First-principles data

InScN2 in Pna21 (+1.2% uniaxial strain along [100]) was studied in PBEsol, where its unit cell dimension a equals 6.188 Å, its b lattice parameter equals 7.020 Å, its lattice constant c equals 5.449 Å, its D_calc equals 5.269 g/cm3, its average nearest-neighbor distance ⟨d_NN⟩ equals 2.107 Å and its distance from indium to the closest atom in its first coordination shell equals 2.160 Å.
Within PBE, CrGa4 in C2/m (+1% biaxial strain in the (001) plane) is found to have a unit cell dimension a of 9.159 Å, a b lattice parameter of 3.854 Å, a lattice constant c of 6.212 Å, a D_calc of 6.732 g/cm3, an average nearest-neighbor distance ⟨d_NN⟩ of 2.716 Å and a distance from chromium to the closest atom in its first coordination shell of 2.790 Å.
Within r2SCAN, the tungsten carbide W3C in Pnma (ε_biax = -1.6% in the (010) plane) is found to have a unit cell dimension a of 5.465 Å, a b lattice parameter of 7.674 Å, a lattice constant c of 4.899 Å, a D_calc of 18.22 g/cm3, an average nearest-neighbor distance ⟨d_NN⟩ of 2.159 Å and a distance from tungsten to the closest atom in its first coordination shell of 2.147 Å.
Experimentally, LiIrGa2 (Fm-3m) has a = 6.004 Å (diffraction). Within PBE, LiIrGa2 in Fm-3m is found to have a unit cell dimension a of 6.102 Å, a D_calc of 9.899 g/cm3 and an average nearest-neighbor distance ⟨d_NN⟩ of 2.642 Å.
Measurements on SrWO4 (I41/a) find a = 5.417, c = 11.951 Å (scheelite) and a density of 6.372 g/cm³ (tetragonal, X-ray). scheelite SrWO4 was studied in r2SCAN, where its unit cell dimension a equals 5.445 Å, its lattice constant c equals 11.94 Å, its D_calc equals 6.293 g/cm3 and its average nearest-neighbor distance ⟨d_NN⟩ equals 1.927 Å.
PbHgSeTe in R3m (at 0.5 GPa) was studied in r2SCAN, where its unit cell dimension a equals 4.370 Å, its lattice constant c equals 20.91 Å, its D_calc equals 8.847 g/cm3, its average nearest-neighbor distance ⟨d_NN⟩ equals 2.975 Å, its distance from mercury to the closest atom in its first coordination shell equals 2.956 Å and its d_max from Hg to its first coordination shell equals 3.050 Å.
ordered LiTa0.5Nb0.5O3 in R-3 (uniaxial strain ε = -2.4% along [0001]) was studied in PBEsol, where its unit cell dimension a equals 5.207 Å, its lattice constant c equals 13.40 Å, its D_calc equals 6.078 g/cm3, its average nearest-neighbor distance ⟨d_NN⟩ equals 1.979 Å, its distance from tantalum to the closest atom in its first coordination shell equals 1.978 Å and its d_max from Ta to its first coordination shell equals 1.978 Å.
the palladium platinum cobalt oxide PdPtCo2O4 in C2/m was studied in PBE, where its unit cell dimension a equals 12.03 Å, its b lattice parameter equals 2.859 Å, its lattice constant c equals 4.945 Å, its D_calc equals 9.530 g/cm3, its average nearest-neighbor distance ⟨d_NN⟩ equals 1.935 Å and its conventional unit cell angle β equals 97.87 deg.
Experiment gives AgHgAsS3 (Cc) a = 6.643, c = 7.732 Å (X-ray diffraction, on the paper's own axes). Experiment gives unstrained AgHgAsS3 (laffittite, Cc) a density of 6.15 g/cm³ (calculated from lattice parameters, X-ray). laffittite (AgHgAsS3) (ε_biax = -1.6% in the (010) plane) was studied in r2SCAN, where its unit cell dimension a equals 6.590 Å, its b lattice parameter equals 11.49 Å, its lattice constant c equals 7.719 Å, its D_calc equals 5.965 g/cm3, its average nearest-neighbor distance ⟨d_NN⟩ equals 2.341 Å and its distance from sulfur to the closest atom in its first coordination shell equals 2.261 Å.
ordered SrHf0.5Ti0.5O3 in P4/mmm (external pressure of 12 GPa) was studied in PBEsol, where its unit cell dimension a equals 5.545 Å, its lattice constant c equals 3.954 Å, its D_calc equals 6.798 g/cm3, its average nearest-neighbor distance ⟨d_NN⟩ equals 2.098 Å, its distance from strontium to the closest atom in its first coordination shell equals 2.772 Å and its d_max from Sr to its first coordination shell equals 2.785 Å.
As measured, unstrained BAsO4 (I-4) has a = 4.466, c = 6.814 Å (diffraction) and a density of 3.642 g/cm³. cristobalite-type BAsO4 (ε_biax = +1.5% in the (001) plane) was studied in PBEsol, where its unit cell dimension a equals 4.590 Å, its lattice constant c equals 6.729 Å, its D_calc equals 3.507 g/cm3, its average nearest-neighbor distance ⟨d_NN⟩ equals 1.516 Å, its distance from boron to the closest atom in its first coordination shell equals 1.475 Å and its d_max from B to its first coordination shell equals 1.475 Å.
In experiments on Nb2Se3 (P21/m), a = 6.503, b = 3.434, c = 9.215 Å (diffraction, on the paper's own axes) and the density is 7.012 g/cm³ (Mo2S3 type, X-ray density, X-ray diffraction). Within PBE, Nb2Se3 in P21/m is found to have a unit cell dimension a of 6.641 Å, a b lattice parameter of 3.441 Å, a lattice constant c of 9.292 Å, a D_calc of 6.816 g/cm3, an average nearest-neighbor distance ⟨d_NN⟩ of 2.587 Å and a conventional unit cell angle β of 104.1 deg.
Within PBEsol, Mn2FePtZn4 intermetallic in Pmmm (uniaxial strain ε = +2% along [100]) is found to have a unit cell dimension a of 2.758 Å, a b lattice parameter of 5.346 Å, a lattice constant c of 7.130 Å, a D_calc of 9.831 g/cm3, an average nearest-neighbor distance ⟨d_NN⟩ of 2.602 Å and a distance from platinum to the closest atom in its first coordination shell of 2.655 Å.
ordered Sn0.25Si1.25Ge0.5C in P3m1 was studied in PBE, where its unit cell dimension a equals 3.409 Å, its lattice constant c equals 17.41 Å, its D_calc equals 4.286 g/cm3, its average nearest-neighbor distance ⟨d_NN⟩ equals 1.991 Å, its distance from tin to the closest atom in its first coordination shell equals 2.135 Å and its d_max from Sn to its first coordination shell equals 2.135 Å.
Ta4NbN5 in P-6m2 was studied in r2SCAN, where its unit cell dimension a equals 2.943 Å, its lattice constant c equals 14.43 Å, its D_calc equals 13.60 g/cm3 and its average nearest-neighbor distance ⟨d_NN⟩ equals 2.227 Å.
MgCdSSe in P3m1 was studied in PBE, where its unit cell dimension a equals 4.210 Å, its lattice constant c equals 6.868 Å, its D_calc equals 3.903 g/cm3, its average nearest-neighbor distance ⟨d_NN⟩ equals 2.553 Å, its distance from cadmium to the closest atom in its first coordination shell equals 2.570 Å and its d_max from Cd to its first coordination shell equals 2.640 Å.
Within PBE+D3(BJ), Bi2InSbTe6 in R3m is found to have a unit cell dimension a of 4.327 Å, a lattice constant c of 59.23 Å, a D_calc of 7.368 g/cm3 and an average nearest-neighbor distance ⟨d_NN⟩ of 3.041 Å.
Within PBEsol, Mg2GeO2Se2 in Cm (-1.5% uniaxial strain along [010]) is found to have a unit cell dimension a of 10.86 Å, a b lattice parameter of 9.072 Å, a lattice constant c of 5.614 Å, a D_calc of 3.739 g/cm3, an average nearest-neighbor distance ⟨d_NN⟩ of 1.999 Å and a distance from magnesium to the closest atom in its first coordination shell of 1.901 Å.
Within PBE+D3(BJ), ordered W0.75Mo0.25S2 in P-6m2 is found to have a unit cell dimension a of 3.152 Å, a lattice constant c of 24.22 Å, a D_calc of 7.204 g/cm3 and an average nearest-neighbor distance ⟨d_NN⟩ of 2.406 Å.
Within PBEsol, MnFe2Al intermetallic in I4/mmm (external pressure of 3 GPa) is found to have a unit cell dimension a of 3.942 Å, a lattice constant c of 5.566 Å, a D_calc of 7.433 g/cm3, an average nearest-neighbor distance ⟨d_NN⟩ of 2.413 Å, a distance from manganese to the closest atom in its first coordination shell of 2.413 Å and a d_max from Mn to its first coordination shell of 2.413 Å.
Within PBE, In2SbAs in Pmm2 is found to have a unit cell dimension a of 4.526 Å, a b lattice parameter of 4.526 Å, a lattice constant c of 19.13 Å, a D_calc of 5.419 g/cm3 and an average nearest-neighbor distance ⟨d_NN⟩ of 2.749 Å.
When CaNiSi2O6 (C2/c) is measured, a = 9.734, b = 8.891, c = 5.228 Å (single crystal, single-crystal X-ray diffraction, on the paper's own axes). CaNiSi2O6 in C2/c (uniaxial strain ε = +1% along [001]) was studied in PBE, where its unit cell dimension a equals 9.890 Å, its b lattice parameter equals 8.974 Å, its lattice constant c equals 5.349 Å, its D_calc equals 3.669 g/cm3, its average nearest-neighbor distance ⟨d_NN⟩ equals 1.746 Å and its distance from silicon to the closest atom in its first coordination shell equals 1.608 Å.
ordered SnSe1.25S0.75 in Cm (ε_biax = +1% in the (010) plane) was studied in r2SCAN, where its unit cell dimension a equals 13.26 Å, its b lattice parameter equals 7.498 Å, its lattice constant c equals 7.770 Å, its D_calc equals 5.086 g/cm3, its average nearest-neighbor distance ⟨d_NN⟩ equals 2.647 Å and its distance from sulfur to the closest atom in its first coordination shell equals 2.590 Å.
Within PBE, the titanium palladium silicide TiPdSi2 in Pmn2_1 (uniaxial strain ε = +2% along [100]) is found to have a unit cell dimension a of 3.994 Å, a b lattice parameter of 5.784 Å, a lattice constant c of 5.068 Å, a D_calc of 5.969 g/cm3, an average nearest-neighbor distance ⟨d_NN⟩ of 2.558 Å and a distance from titanium to the closest atom in its first coordination shell of 2.605 Å.
Within LDA, ordered In0.75Ga0.25N in P6_3mc is found to have a unit cell dimension a of 6.832 Å, a lattice constant c of 5.542 Å, a D_calc of 6.971 g/cm3, an average nearest-neighbor distance ⟨d_NN⟩ of 2.007 Å, a distance from gallium to the closest atom in its first coordination shell of 1.925 Å and a d_max from Ga to its first coordination shell of 1.954 Å.
Within PBE, Cu4SbAs in P4mm (+1.5% biaxial strain in the (001) plane) is found to have a unit cell dimension a of 3.993 Å, a lattice constant c of 5.959 Å, a D_calc of 7.882 g/cm3, an average nearest-neighbor distance ⟨d_NN⟩ of 2.542 Å, a distance from copper to the closest atom in its first coordination shell of 2.533 Å and a d_max from Cu to its first coordination shell of 2.825 Å.
Measurements on SrFe2P4O14 (P-1) find a = 4.795, b = 7.108, c = 7.83 Å (diffraction, on the paper's own axes). Within PBEsol, SrFe2P4O14 in P-1 (ε_biax = -3% in the (001) plane) (remark: not the ground state) is found to have a unit cell dimension a of 4.673 Å, a b lattice parameter of 6.932 Å, a lattice constant c of 8.068 Å, a D_calc of 3.642 g/cm3, an average nearest-neighbor distance ⟨d_NN⟩ of 1.610 Å and a distance from iron to the closest atom in its first coordination shell of 1.929 Å.
When unstrained Ge3N4 (rhombohedral, R-3) is measured, the density is 5.25 g/cm³ (pycnometry). Ge3N4 in I-43d (ε_biax = -1.5% in the (111) plane) was studied in PBEsol, where its unit cell dimension a equals 6.756 Å, its D_calc equals 5.902 g/cm3, its average nearest-neighbor distance ⟨d_NN⟩ equals 1.832 Å, its distance from nitrogen to the closest atom in its first coordination shell equals 1.831 Å, its d_max from N to its first coordination shell equals 1.843 Å and its strain along the (111) plane normal equals 0.700 %.
Within PBEsol, ordered RuGe0.75Si0.25 in R3 is found to have a unit cell dimension a of 6.811 Å, a lattice constant c of 8.244 Å, a D_calc of 9.780 g/cm3 and an average nearest-neighbor distance ⟨d_NN⟩ of 2.427 Å.
Within PBE+U, Er2EuPt2 in P4/mbm is found to have a unit cell dimension a of 8.042 Å and a lattice constant c of 3.759 Å.
Within rev-vdW-DF2, the calcium tin chloride CaSnCl4 in P4/nmm is found to have a unit cell dimension a of 5.328 Å, a lattice constant c of 10.83 Å, a D_calc of 3.247 g/cm3, an average nearest-neighbor distance ⟨d_NN⟩ of 2.749 Å, a distance from calcium to the closest atom in its first coordination shell of 2.890 Å and a d_max from Ca to its first coordination shell of 2.899 Å.
ordered Mg0.5Zn0.5S0.75Se0.25 in P3m1 (ε_biax = -0.8% in the (0001) plane) was studied in PBEsol, where its unit cell dimension a equals 3.912 Å, its lattice constant c equals 12.95 Å, its D_calc equals 3.430 g/cm3, its average nearest-neighbor distance ⟨d_NN⟩ equals 2.379 Å, its distance from sulfur to the closest atom in its first coordination shell equals 2.315 Å and its d_max from S to its first coordination shell equals 2.455 Å.